Simulation summary

Crystal  Space group  Case  Method  Remark  Electron affinity (EA) [eV]  experimental value
HfSnPt2S8  -  freestanding sheet  r2SCAN+rVV10  -  5.31  -
GeBi2S2Te2  -  freestanding sheet  LDA  doubtful  5.43  -
KVSe2  C2/c  (001) surface, 5.2 Å film  GGA-PBEsol  -  3.73  -
Ga5PAs2Sb2  Imm2  (100) slab, 8.3 Å thick film  RPBE+D3  -  3.75  -
ScSbSeTe2  -  freestanding sheet  WC  -  4.70  -
ZrTiO4  C2/m  (001) surface, 14.5 Å film  r²SCAN  -  3.83  -
vanadium monosulfide (VS)  Pnma  (100) slab, 5.8 Å thick film  GGA-PBEsol  -  4.80  -
Zr3Se2S4  P-1  sheet, 1 layer  r2SCAN+rVV10  -  5.22  -
Ga3P2As  P3m1  (11-20) slab, 5.9 Å thick film  GGA-PBEsol  -  4.92  -
Al3P2As  P3m1  (11-20) slab, 3.9 Å thick film  HSE  -  3.49  -
ordered SnS1.5Se0.5  Cm  freestanding sheet, 2 monolayers  PBE+D3(BJ)  -  5.22  -
Ba2PCl  R-3m  (11-20) slab, 4.6 Å thick film  r²SCAN  -  1.36  -
periclase (magnesia)  -  (110) slab, 22.5 Å thick film  GGA-PBEsol  -  2.64  MgO (Fm-3m): electron affinity = 1 eV
PbSnO2  P4/nmm  sheet, 2 layers  r2SCAN+D3(BJ)  -  3.66  -
ordered InTe0.5Se0.5  R3m  freestanding sheet, 2 monolayers  PBE0@PBE  doubtful  4.27  -
beta-GaS  P63/mmc  sheet, 4 layers  LDA  -  4.26  -
t-barium tetrafluorostannate  -  freestanding sheet, 1-layer  HSE06@PBE  -  1.21  -
Cd5HgS6  Cm  (010) slab, 18.9 Å thick film  PBE0@PBE  -  4.22  -
In2SnSiO7  Cm  (010) slab, 8.9 Å thick film  GGA-PBEsol  -  4.93  -
lead(II) selenide (PbSe)  -  freestanding sheet  GGA-PBE  -  3.25  -
MoSeTe  P-3m1  freestanding sheet, 2 monolayers  r²SCAN  -  4.46  -
ordered ZnSe0.5Te0.5  Pmn2_1  (100) slab, 4.1 Å thick film  HSE06@PBE  -  2.74  -
wurtzite aluminum arsenide  P6_3mc  (10-10) slab, 10.4 Å thick film  GGA-PBE  -  3.77  AlAs (F-43m): electron affinity = 3.5 eV (300 K)
Ga3Al2P4As  R3m  (11-20) slab, 7.9 Å thick film  BLYP  -  3.62  -
OsSnS  Pmn2_1  (100) slab, 7.6 Å thick film  GGA-PBE  -  4.26  -
wurtzite gallium(III) nitride  P6_3mc  (10-10) slab, 5.6 Å thick film  GGA-PBE  -  3.91  electron affinity = 4.06 eV ((10-10) face, scanning tunnelling spectroscopy in vacuum)
ordered In0.75Ga0.25Te  I-42m  (100) slab, 12.3 Å thick film  LDA  -  4.81  -
Al3InN4  Cm  (010) surface, 4.8 Å film  HSE  -  3.67  -
Si3GeSn2  P3m1  (11-20) slab, slab thickness 8.2 Å, H-passivated  WC  -  3.39  -
zinc-blende ZnSe  -  (110) slab, 6.1 Å thick film  PBEsol+D3(BJ)  -  3.82  electron affinity = 4.12 eV ((110) face, photoemission ionisation energy minus band gap)
strontium hydride (SrH2)  -  (111)-cut slab, thickness: approx. 10 Å  WC  -  2.51  -
half-Heusler TiPtGe  -  (110) slab, 10.4 Å thick film  WC  -  4.18  -